{"compound": "N8Nb7Ti", "space_group": "Pmmm", "method": "PBEsol", "theoretical density [g/cc]": 8.124, "average distance from each atom to its closest neighbor [angstrom]": 2.158, "lattice constant a [angstrom]": 3.080, "cell parameter along the b axis [angstrom]": 6.180, "unit cell dimension c [angstrom]": 8.700, "Ti-site bond length averaged over the 6 nearest neighbours [angstrom]": 2.136}
{"compound": "Cd2SnTe3", "space_group": "I4/mmm", "method": "PBE", "atomic volume [Å3/atom]": 29.7}
{"compound": "CdHfO7Si2", "space_group": "C2", "system": "(100)-plane biaxial strain: -2.4%, cell clamped out of plane", "method": "PBEsol", "remark": "doubtful", "E_strain [meV per atom]": 16.19}
{"compound": "1T-Se2Ta", "method": "rev-vdW-DF2", "remark": "without LO-TO splitting", "highest phonon wavenumber at q = 0 (without LO–TO splitting) [cm-1]": 262}
{"compound": "BiGaSe4Sn", "system": "sheet, using the SnBiSbSe4 cell parameters", "method": "LDA", "remark": "doubtful: the gap is so narrow that the bands may be crossed or inverted", "calculated band gap [eV]": 0.14}
{"compound": "MoO5V", "space_group": "I4mm", "method": "PET-OMat-S (machine-learned potential)", "atomic volume [Å3/atom]": 17.1, "experimental value": "MoO5V (P4/n): volume 13.30 Å³/atom (diffraction)"}
{"compound": "Br5Cl3Zr2", "space_group": "P1", "method": "PBE+D3(BJ)", "remark": "doubtful", "electron effective mass m* [m0]": 3.41}
{"compound": "O4SiSn", "space_group": "Cmmm", "system": "(010) in-plane biaxial strain of -0.75%", "method": "PBEsol", "low-frequency dielectric constant": 12.7}
{"compound": "Cr2MnO4", "space_group": "C2/m", "method": "PBEsol", "ΔEf [eV atom⁻¹]": -1.77}
{"compound": "MoReS4", "space_group": "Cm", "system": "+1.2% [010] uniaxial strain", "method": "PBE+D3(BJ)", "atomic volume [Å3/atom]": 17.1}
{"compound": "PbNi2TlF9", "space_group": "C2/c", "method": "PBE+U", "lattice constant a [angstrom]": 6.777, "cell parameter along the b axis [angstrom]": 13.70, "unit cell dimension c [angstrom]": 7.851, "interaxial angle β in the conventional cell [°]": 90.80}
{"compound": "CrN", "space_group": "I4/mmm", "system": "-0.8% [110] uniaxial strain", "method": "SevenNet-l3i5 (machine-learned potential)", "atomic volume [Å3/atom]": 9.0, "experimental value": "unstrained CrN (Fm-3m): volume 8.92 Å³/atom (diffraction)"}
{"compound": "Al2NbO8Ta", "space_group": "Cm", "method": "LDA", "hole effective mass (harmonic mean over directions) [m0]": 2.822}
{"compound": "GeSnTe2", "space_group": "P4/mmm", "system": "(100) in-plane biaxial strain of -1%", "method": "PET-OMat-S (machine-learned potential)", "remark": "without LO-TO splitting", "highest phonon wavenumber at q = 0 (without LO–TO splitting) [cm-1]": 97}
{"compound": "C8Si7Zr", "space_group": "P3m1", "system": "using the GeSi7C8 cell parameters", "method": "PBE", "electron effective mass m* [m0]": 0.89}
{"compound": "Co3FeInO6", "space_group": "Cm", "method": "PBE+U", "atomic volume [Å3/atom]": 12.3}
{"compound": "rhombohedral BiFeO3", "space_group": "R3c", "system": "pressure: 10 GPa", "method": "LDA+U", "net spin moment [μB per atom]": 0.00, "experimental value": "BiFeO3 (perovskite): saturation moment per atom 0.01 μB (in a saturating field, 5 K, weak ferromagnetism of canted antiferromagnet, epitaxial film, SQUID magnetometry)"}
{"compound": "InLiO", "space_group": "P4/mmm", "system": "(110) in-plane biaxial strain of +1.5%", "method": "PBEsol", "lattice constant a [angstrom]": 2.978, "unit cell dimension c [angstrom]": 4.528, "theoretical density [g/cc]": 5.699, "average distance from each atom to its closest neighbor [angstrom]": 2.135, "shortest In nearest-neighbour distance [angstrom]": 2.264, "distance from indium to the furthest atom in its first coordination sphere [angstrom]": 2.264}
{"compound": "AgMnRhO4", "space_group": "Imma", "method": "PBE+U", "maximum local spin moment [μB]": 3.970}
{"compound": "Ni3Pd2PtSi3", "space_group": "Amm2", "system": "(010) in-plane biaxial strain of +0.8%", "method": "PBE", "distance from silicon to the furthest atom in its first coordination sphere [angstrom]": 2.622, "perpendicular strain ε⊥ along the (010) normal [%]": -0.972}
{"compound": "MoP4Ta2V", "space_group": "Pm", "system": "-1% [010] uniaxial strain", "method": "PET-OMAD-S (machine-learned potential)", "atomic volume [Å3/atom]": 14.7}
{"compound": "Cl5INa6", "space_group": "Cmmm", "method": "HSE03", "calculated band gap [eV]": 5.57}
{"compound": "Sb2SeTe2", "system": "sheet, under an in-plane biaxial strain of +1%", "method": "PBE", "calculated band gap [eV]": 0.82}
{"compound": "InN5Y4", "space_group": "R-3m", "method": "PBE", "electron effective mass m* [m0]": 0.32}
{"compound": "Ga3AlN3P", "space_group": "P3m1", "method": "MACE-MPA-0 (machine-learned potential)", "bulk elastic modulus [GPa]": 117}
{"compound": "CdI2-type HfTe2", "method": "rev-vdW-DF2", "atomic volume [Å3/atom]": 29.9}
{"compound": "LiNaPd6", "space_group": "C2/m", "system": "(001)-plane biaxial strain: +2%, cell clamped out of plane", "method": "PBEsol", "density of states within about 0.2 eV of the Fermi energy [states/eV per atom]": 1.195, "E_strain [meV per atom]": 9.581, "average in-plane stress (tensile positive) [GPa]": 5.110}
{"compound": "CdHgSSe", "space_group": "R3m", "system": "(0001) in-plane biaxial strain of -3%", "method": "revPBE", "atomic volume [Å3/atom]": 27.5}
{"compound": "MoSe4W", "space_group": "P-6m2", "system": "(0001) in-plane biaxial strain of +2%", "method": "rev-vdW-DF2", "electron effective mass m* [m0]": 0.75}
{"compound": "As2O7Sn2", "space_group": "P21/c", "system": "using the Sn2P2O7 cell parameters", "method": "PBE", "calculated smallest direct gap [eV]": 2.064}
{"compound": "H2PbFe2As2O10", "space_group": "C2/m", "system": "spins ferromagnetic", "method": "PBE", "atomic volume [Å3/atom]": 12.1, "experimental value": "H2PbFe2As2O10 (C2/m): volume 11.50 Å³/atom (diffraction)"}
{"compound": "Al2As4InSc", "space_group": "P3m1", "system": "(0001) in-plane biaxial strain of -1.5%", "method": "LDA", "perpendicular strain ε⊥ along the (0001) normal [%]": 1.132}